- ordered Mg0.25Zn0.75O (space group Pmm2, no. 25): DFT (PBE) theoretical largest eigenvalue gap in the neighborhood of the Fermi level 1.166 eV, theoretical HOMO-LUMO energy gap ΔE_HL 1.166 eV; vs measured: Mg0.25Zn0.75O (alloy, P63mc): band gap 3.83 eV (film, optical absorption)
- cadmium zinc telluride CdZn5Te6 (space group P1, no. 1), neutral V_Te (site 5 of 6), supercell of 24 atoms: HSE06@PBE theoretical largest eigenvalue gap in the neighborhood of the Fermi level 1.764 eV, theoretical HOMO-LUMO energy gap ΔE_HL 1.764 eV
- hexagonal Na3Sb (space group P63/mmc): HSE06@PBE theoretical largest eigenvalue gap in the neighborhood of the Fermi level 1.001 eV, theoretical HOMO-LUMO energy gap ΔE_HL 1.001 eV; vs measured: band gap 1.1 eV (α)
- rock-salt gallium mononitride: DFT (PBE) theoretical largest eigenvalue gap in the neighborhood of the Fermi level 0.378 eV, theoretical HOMO-LUMO energy gap ΔE_HL 0.378 eV; vs measured: GaN (phase not stated): band gap 3.27 eV (direct, Γ point, cubic form implied by X and L points)
- gamma-P3N5 (space group Imm2): DFT (PBE) theoretical largest eigenvalue gap in the neighborhood of the Fermi level 2.582 eV, theoretical HOMO-LUMO energy gap ΔE_HL 2.582 eV; vs measured: P3N5 (amorphous): optical gap 5.1 eV (film, approximate value)
- niobium vanadium oxide NbVO5 (space group Cc, no. 9), neutral Cu_i, supercell of 28 atoms: DFT (r2SCAN) theoretical largest eigenvalue gap in the neighborhood of the Fermi level 0.638 eV, theoretical HOMO-LUMO energy gap ΔE_HL 0.475 eV
- sinoite (disilicon dinitride oxide): PBE0@PBE theoretical largest eigenvalue gap in the neighborhood of the Fermi level 7.257 eV, theoretical HOMO-LUMO energy gap ΔE_HL 7.257 eV
- tetragonal lead(II) titanate, neutral V_Pb, supercell of 30 atoms: HSEsol theoretical largest eigenvalue gap in the neighborhood of the Fermi level 1.415 eV, theoretical HOMO-LUMO energy gap ΔE_HL 1.322 eV